Mn2PtNi (Pmmm) by GGA-PBEsol → density of states within about 0.2 eV of the Fermi energy 0.610 states/eV per atom, mean magnitude of the group velocity on the Fermi surface 3.931 10⁵ m/s, electron spin polarization in an energy window around E_F -29.43 %, highest spin magnetic moment among all atomic sites 3.524 μB
GaInAl2N4 (gallium indium aluminum nitride) (P4/mmm) by GGA-PBEsol → theoretical VBM–CBM gap 1.1 eV
TiVO4 (titanium vanadium oxide) (Cmmm), at the lattice parameters of WVO4 by GGA-PBE → DOS at E_F 0.444 states/eV per atom, electron spin polarization in an energy window around E_F 100 %, highest spin magnetic moment among all atomic sites 1.007 μB
CaCdBr4 (calcium cadmium bromide) (P2/m), uniaxially strained by -1.5% along [001] by PET-OMAD-S+D3(BJ) (machine-learned potential) → volume per atom 28 Å3/atom
4H-zinc(II) sulfide, under biaxial strain of -3% in the (0001) plane by revPBE+D3(BJ) → strain-induced change in total energy 18.91 meV/atom
PtPdSe2S2 (P21), -1.5% uniaxial strain along [100] by rev-vdW-DF2 → volume per atom 21 Å3/atom
ZrMoCSi (R3m) by optB88-vdW → density of states within about 0.2 eV of the Fermi energy 0.363 states/eV per atom, mean magnitude of the group velocity on the Fermi surface 2.879 10⁵ m/s
2H-barium manganite (P63/mmc), ferromagnetic (0001) planes stacked antiferromagnetically by GGA-PBEsol → volume per atom 13 Å3/atom [experiment: BaMnO3 (P63/mmc): volume = 13.54 Å³/atom (diffraction)]
PbZnH4 (P4/mmm) by GGA-PBE → volume per atom 11 Å3/atom
Y2NiAlO6 (yttrium nickel aluminum oxide) (R-3) by GGA-PBEsol → magnetic moment 0.1 μ_B/atom
FePt2Li (P4/mmm), on the lattice of FePt2Ni by GGA-PBEsol → average nearest-neighbor distance 2.632 Å, mean bond length between the Li site and its 12 nearest neighbours 2.653 Å
rutile-type zinc difluoride by PBE+D3(BJ) → volume per atom 12 Å3/atom [experiment: volume = 11.55 Å³/atom (diffraction)]
GeTiO4 (Cmmm) by GGA-PBEsol → CBM effective mass 0.56 m0
Sc3Al2InN6 (scandium aluminum indium nitride) (Pmm2) by WC → theoretical direct gap E_g,dir 0.946 eV
InAlBi2 intermetallic (F-43m) by GGA-PBEsol → crystal density 6.662 g cm⁻³, average nearest-neighbor distance 2.798 Å, lattice parameter along the a axis 13.07 Å, mean bond length between the Bi site and its 4 nearest neighbours 2.831 Å
Sr2HfTiO6 (strontium hafnium titanium oxide) (I4/m), under biaxial strain of +3.6% in the (001) plane by GGA-PBEsol → CBM effective mass 0.72 m0
BAl5N5P (P3m1) by r²SCAN (remark: doubtful: it includes the strain energy of another functional's geometry) → formation enthalpy -1.4 eV per atom
SnSi6Ge7 (C2), under biaxial strain of +0.5% in the (100) plane by GGA-PBEsol → lattice parameter along the a axis 12.51 Å, lattice parameter b 5.645 Å, c 8.923 Å, crystal density 4.239 g cm⁻³, average nearest-neighbor distance 2.417 Å, minimum first-shell coordination distance d_min of Si 2.398 Å
W4MoN5 (P-6m2), +2% uniaxial strain along [0001] by PET-OMAD-S (machine-learned potential) → volume per atom 10 Å3/atom
Ba3ZrNb2O9 (barium zirconium niobium oxide) (P4/mmm) by SevenNet-l3i5 (machine-learned potential) → volume per atom 15 Å3/atom
Au2PbP2 (Cmcm), +0.75% biaxial strain in the (010) plane by GGA-PBE → longest P bond length in the first coordination shell 2.371 Å, strain component in the direction normal to (010) -0.367 %
Cd4S3Te (P3m1) by PET-MAD-S 1.6 (machine-learned potential) → elastic constant C44 13.55 GPa, ν_VRH 0.367, longitudinal acoustic velocity (polycrystalline average) 3.818 km s⁻¹, transverse sound velocity v_t of the polycrystalline aggregate 1.750 km s⁻¹, Θ_D (elastic) 194.5 K
Rb3GaP2 (rubidium gallium phosphide) (C2/c) by GGA-PBE → CBM effective mass 0.32 m0
Ge2STe (Pm), +1.6% biaxial strain in the (100) plane by GGA-PBE → theoretical VBM–CBM gap 0.4 eV
SiSn (P63mc) by PET-OMat-S (machine-learned potential) → total energy with respect to the Pm structure -21.81 meV/atom
HfTa3Si4 (hafnium tantalum silicide) (Pmm2) by GGA-PBEsol → formation enthalpy -0.4 eV per atom
MgCdSSe (P3m1), under biaxial strain of -0.8% in the (10-10) plane by GW (G₀W₀@PBE) → theoretical direct gap E_g,dir 2.337 eV
CaH12O6I2 (P321), on the lattice of CaH12O6Br2 by HSE → theoretical VBM–CBM gap 5.0 eV
rock-salt nickel monoxide by GGA-PBEsol (remark: not the ground state) → lattice parameter along the a axis 4.111 Å, crystal density 7.143 g cm⁻³, average nearest-neighbor distance 2.055 Å, minimum first-shell coordination distance d_min of Ni 2.055 Å, longest Ni bond length in the first coordination shell 2.055 Å [experiment: a = 4.177 Å (298 K), density = 6.67 g/cm³ (slightly nickel-deficient)]
Cd3SeTe2 (C2), under biaxial strain of -1.5% in the (001) plane by GGA-PBEsol → longest Te bond length in the first coordination shell 2.826 Å, strain component in the direction normal to (001) 1.662 %
Zr3TiO8 (zirconium titanium oxide) (I-42m), under biaxial strain of +1.5% in the (001) plane by MACE-MPA-0 (machine-learned potential) → volume per atom 12 Å3/atom
Ni2CuSn intermetallic (F-43m), at a pressure of 3 GPa by r²SCAN+rVV10 → density of states within about 0.2 eV of the Fermi energy 0.514 states/eV per atom, mean magnitude of the group velocity on the Fermi surface 6.612 10⁵ m/s